{"compound": "Ni4NbWAl6", "space_group": "C2/m", "system": "on the lattice of Ti4NbWAl6", "method": "optB86b-vdW", "remark": "doubtful: the average over energy may be far from the value at the Fermi level itself, and can even change the other way", "N(E) within ~0.4 eV of EF [states/eV per atom]": 0.681}
{"compound": "CaAgZnSi2", "space_group": "I-4m2", "method": "PET-OMat-S (machine-learned potential)", "minimum optical phonon frequency ω_min at the Γ point (imaginary modes negative) [cm⁻¹]": 88.54}
{"compound": "ZnIn4P4S", "space_group": "R3m", "method": "GGA-PBEsol", "remark": "without LO-TO splitting", "top zone-centre optical mode [cm⁻¹]": 354}
{"compound": "In4GaAsSb4", "space_group": "Imm2", "system": "ε_biax = +2.4% in the (001) plane", "method": "r²SCAN", "cell parameter a [angstrom]": 4.624, "unit-cell parameter b [angstrom]": 4.624, "c [angstrom]": 31.11, "density ρ [g/cm^3]": 5.447, "average nearest-neighbor distance [angstrom]": 2.764, "shortest center-to-vertex distance in the Sb coordination polyhedron [angstrom]": 2.720}
{"compound": "stannite Cu2ZnGeSe4", "method": "CAM-B3LYP", "calculated band gap Eg [eV]": 3.38, "measured": "Cu2ZnGeSe4 (I-4): band gap = 1.38 eV (powder, diffuse reflectance)"}
{"compound": "Cd2Br3Cl3", "space_group": "C2", "method": "HSE06", "remark": "doubtful: it includes the strain energy of another functional's geometry", "excess enthalpy over a mechanical mixture of C2 CdBr3 and C2 CdCl3 [meV atom⁻¹]": -19.36}
{"compound": "TiGeO4", "space_group": "I-4m2", "system": "ε_biax = -1.2% in the (110) plane", "method": "SG4", "energy relative to the unstrained structure [meV atom⁻¹]": 2.720, "direction-averaged in-plane stress σip (positive for tension) [GPa]": -3.093}
{"compound": "LiFeF4", "space_group": "Cmmm", "system": "+1.6% uniaxial strain along [100]", "method": "LDA+U", "net spin moment [μB/atom]": 0.00}